Calculated properties

hexagonal rubidium scandium oxide (RbScO2) in P63/mmc by HSE06 → calculated VBM–CBM gap 5.1 eV
tetragonal intermetallic Ti4ZnGa5 in P4/m by r2SCAN → G 81 GPa, elastic modulus 199 GPa
KSi6O2N7 in Cm by HSE06 → ΔE_f -1.5 eV per atom
SbAs3Te6 in Cm by r2SCAN+rVV10 → net magnetization 0.0 μ_B/atom
tetragonal cesium iron arsenide (CsFe2As2) in I4/mmm by r2SCAN+DMFT at 600 K with no U on the anions and a fixed double counting (remark: as a metal, which may be false) → DMFT luminous transmittance of a 10 nm thick metallic film 49 %, E_g from paramagnetic DMFT optics 0.0 eV, DMFT optical spectral weight below 0.5 eV relative to band theory 74 %, DMFT absorption coefficient at 5000 nm 14.9 per μm, 5000 nm optical reflectivity within DMFT 63 %, flat-surface solar absorptivity calculated by DMFT 60.1 % [expt.: band gap = 0 eV (a metal, no gap)]
monoclinic rubidium sodium holmium iodide (RbNa2HoI6) in C2 by r2SCAN+rVV10 → G 5 GPa, elastic modulus 13 GPa
HfTaSe in P4/nmm by optB86b-vdW → density ρ 12.32 g/cm3, decomposition energy (negative if stable) 49 meV atom⁻¹, Fermi-level density of states 0.66 per eV per atom
NaNbS2 in P63/mmc by r2SCAN+rVV10 → ΔE_f -1.4 eV per atom
TiVS3 in P21/m by r2SCAN → volume 18 Å3/atom
(11-21)-oriented trigonal molybdenum hemicarbide surface in P-31m by r2SCAN → vacuum work function 4.7 eV [expt.: Mo2C (phase not stated): work function = 4.74 eV]
beta-dinickel diphosphate by r2SCAN+U → lowest Γ-point optical vibrational wavenumber 93 1/cm
(107)-oriented α-ThSi2-type lanthanum digermanide surface by r2SCAN → vacuum work function 3.8 eV
Y2ZrN3 in P-3m1 by r2SCAN, quasi-harmonic to first order → α_V/3 at 300 K (r2SCAN) 7.5 ppm/°C, mean α_L (r²SCAN, 300–1000 K) 8.6 ppm/°C, mode-averaged Grüneisen parameter at 300 K calculated with the r²SCAN functional 1.77, thermal pressure coefficient αK_T at 300 K calculated with r²SCAN 4.37 MPa/K
hexagonal hafnium tin carbide (Hf5Sn3C) in P63/mcm, (21-30) surface plane by r2SCAN → vacuum work function 4.4 eV
rhombohedral zirconium nitride (Zr6N) in R-3 by r2SCAN → r2SCAN resistivity of a square wire of width 8 nm at 300 K 80.6 micro-ohm cm
orthorhombic thulium manganese oxide (TmMn2O5) in Pbam by r2SCAN → ΔE_f -2.8 eV per atom
rhombohedral ScSb3Te6 in R-3m by r2SCAN+rVV10 → density ρ 6.03 g/cm3, decomposition energy (negative if stable) 8 meV atom⁻¹, cohesive energy per atom 3.21 eV per atom
rock salt yttrium monoarsenide by revTPSS → ΔE_f -1.7 eV per atom [expt.: formation enthalpy = -77.4 kcal/mol (NaCl structure)]
orthorhombic thallium dysprosium telluride (TlDy3Te2) in Immm by r2SCAN → volume 29 Å3/atom
orthorhombic zirconium palladium antimonide (ZrPdSb) in Pnma by the bands' velocities (r2SCAN, with PBEsol's spin-orbit correction) → r2SCAN plasma frequency 2.44 eV
rhombohedral intermetallic YVNi2Sn2 in R3m by r2SCAN → G 59 GPa, elastic modulus 149 GPa
(100)-oriented tetragonal intermetallic Cu4Au5 surface in I4/mmm by r2SCAN → vacuum work function 4.9 eV
orthorhombic thallium copper tin telluride (Tl2Cu2SnTe4) in Fmm2 by perturbation theory (r2SCAN) → electronic relative permittivity ε_el provided to AMSET 16.3
tetragonal CdMgSi2P4 in I-4, temperature: 600, carriers: electrons, doping: 19 by r2SCAN's bands with HSE06's correction to the gap (with spin-orbit coupling) → calculated fundamental gap including spin–orbit effects 2.11 eV